Computed values

Formula & Symmetry & System & observed & Functional & Remark & Result \\
\hline
GaB$_3$N$_3$As & Pmm2 & - & - & r2SCAN+D3(BJ) & - & calculated bandgap 1.1 eV \\
Ge$_2$SSe & Pmn2$_1$ & - & - & DFT-LDA & without LO-TO splitting & top zone-centre optical mode 284 1/cm \\
MnO2 & P42nm & -0.5% uniaxial strain along [110] & unstrained MnO2 (phase not stated): density 5.03 g/cm³ (synthetic) & r²SCAN & - & unit cell dimension a 4.377 Å; unit-cell edge length c 2.864 Å; density ρ 5.263 g/cc; average nearest-neighbour interatomic distance 1.860 Å; shortest Mn–neighbor distance in the first coordination shell 1.859 Å; d$_{max}$ from Mn to its first coordination shell 1.894 Å \\
TiCrCo$_2$Sb$_2$ & R3m & - & - & GGA-PBEsol & - & unit cell dimension a 4.092 Å; unit-cell edge length c 20.00 Å; density ρ 7.925 g/cc; average nearest-neighbour interatomic distance 2.477 Å; shortest Cr–neighbor distance in the first coordination shell 2.477 Å; d$_{max}$ from Cr to its first coordination shell 2.522 Å \\
HgTiO$_2$Cl$_2$ & Pmm2 & - & - & PBEsol0 & - & calculated E$_g$ (direct) 3.815 eV \\
NiAs-type IrSn & P6$_3$/mmc & +4.5% uniaxial strain along [1-100], other dimensions held & - & GGA-PBE & - & calculated bandgap 0.0 eV \\
CsLuMn$_2$O$_6$ & P$\bar{6}$m2 & at 1.5 GPa & - & GGA-PBE & - & cell volume per atom 13 Å^3/atom \\
InB$_2$N$_3$ & Amm2 & - & - & rev-vdW-DF2 & doubtful: the gap is so narrow that the bands may be inverted & direction-averaged hole mass m$_h$ (harmonic mean) 0.574 m₀ \\
In$_2$Ga$_2$SeTe$_3$ & Fmm2 & +3% biaxial strain in the (100) plane & - & GGA-PBE & - & cell volume per atom 32 Å^3/atom \\
Sr2Ga3Al5 & P2 & - & - & DFT-LDA & doubtful: it includes the strain energy of another functional's geometry & ΔE$_f$ -0.3 eV/atom \\
MoSSe & - & nanosheet & - & HSE & doubtful & CBM depth below vacuum 3.7 eV \\
3C-silicon carbide & F$\bar{4}$3m & at 2 GPa & SiC (3C cubic zincblende, F-43m) at ambient pressure: a = 4.359 Å (powder diffraction reference card); SiC (3C, F-43m) at ambient pressure: density 3.21 g/cm³ & GGA-PBE & - & unit cell dimension a 4.366 Å; density ρ 3.200 g/cc; average nearest-neighbour interatomic distance 1.890 Å; shortest Si–neighbor distance in the first coordination shell 1.890 Å; d$_{max}$ from Si to its first coordination shell 1.890 Å; volumetric strain -0.921 % \\
CdHgZn3S5 & R3m & - & - & WC & - & average electron effective mass 0.12 m₀ \\
Ba$_3$ZrTi$_2$O$_9$ & Pmm2 & - & - & GGA-PBE & doubtful & direction-averaged hole mass m$_h$ (harmonic mean) 1.374 m₀ \\
SmGd & P6$_3$/mmc & - & - & MACE-MPA-0 (machine-learned potential) & - & lowest optical phonon frequency at Γ (imaginary shown as negative) 41.86 1/cm \\
Hf$_2$Si$_2$PI & P4mm & -1% uniaxial strain along [001] & - & GGA-PBEsol & doubtful & electronic density of states near the Fermi level (within about 0.2 eV) 0.194 states/eV per atom \\
Hg6Si2O7 & - & sheet, +2.4% uniaxial strain along a shortest lattice vector & - & GGA-PBE & - & unit cell dimension a 5.884 Å; unit cell dimension b 9.665 Å; average nearest-neighbour interatomic distance 1.839 Å; z$_{max}$ − z$_{min}$ of the atomic positions 4.409 Å; shortest Hg–neighbor distance in the first coordination shell 2.113 Å; d$_{max}$ from Hg to its first coordination shell 2.148 Å \\
rhombohedral antimony & - & - & volume 29.96 Å³/atom (4 K, diffraction) & PET-MAD-S 1.6 (machine-learned potential) & - & cell volume per atom 32 Å^3/atom \\
PtPdNi$_2$Ge$_4$ & Pm & -2% biaxial strain in the (001) plane & - & r²SCAN & doubtful: the average over energy may be far from the value at the Fermi level itself, and can even change the other way & electronic density of states near the Fermi level (within about 0.2 eV) 0.311 states/eV per atom \\
barium aluminum tantalate (Ba$_2$AlTaO$_6$) & P4/mmm & - & - & GGA-PBEsol & doubtful & direction-averaged hole mass m$_h$ (harmonic mean) 1.477 m₀ \\
Ge4Si & C2/m & - & - & GGA-PBE & - & cell volume per atom 23 Å^3/atom \\
NaBiRu$_2$O$_6$ & P4mm & - & - & MACE-MPA-0 (machine-learned potential) & - & cell volume per atom 13 Å^3/atom \\
chromium sulfide bromide (CrSBr) & Pmmn & spins alternating (010) planes & - & GGA-PBEsol & doubtful: it includes the strain energy of another functional's geometry & energy referenced to the state obtained from a ferromagnetic (FM) initial guess 62.05 meV per Cr atom \\
NaNbOH3 & P-1 & at 3 GPa & - & PET-MAD-S 1.6 (machine-learned potential) & - & cell volume per atom 11 Å^3/atom \\
PbGePBr & Pmn2$_1$ & +1% biaxial strain in the (010) plane & - & HSE06@PBE & - & calculated E$_g$ (direct) 1.432 eV \\
K2Sn2PSb & P3m1 & - & - & PW91 & doubtful: the gap is so narrow that the bands may be inverted & average electron effective mass 0.47 m₀ \\
Mn$_2$NiCuSb$_2$ & R3m & - & - & GGA-PBEsol & - & electronic density of states near the Fermi level (within about 0.2 eV) 0.393 states/eV per atom; spin polarisation near the Fermi level -4.50 %; largest local magnetic moment (spin contribution) 3.850 μ_B \\
AlVO$_3$ & Pm$\bar{3}$m & - & - & r²SCAN & - & net magnetization 0.4 μ_B/atom \\
AlCu & P4/mmm & -2.25% uniaxial strain along [110], other dimensions held & - & PET-OMat-S (machine-learned potential) & - & lowest optical phonon frequency at Γ (imaginary shown as negative) 214.3 1/cm \\
MnFePtNi & Pmmm & - & - & MACE-MPA-0 (machine-learned potential) & - & cell volume per atom 13 Å^3/atom \\
Co$_2$PtPd & Cmmm & -1% uniaxial strain along [001] & - & PET-OMat-S (machine-learned potential) & - & uniaxial stress (tension positive) -2.844 GPa \\
Co$_3$Ni$_3$Sn$_4$S$_4$ & Cm & - & - & DFT-LDA & - & electronic density of states near the Fermi level (within about 0.4 eV) 0.642 states/eV per atom \\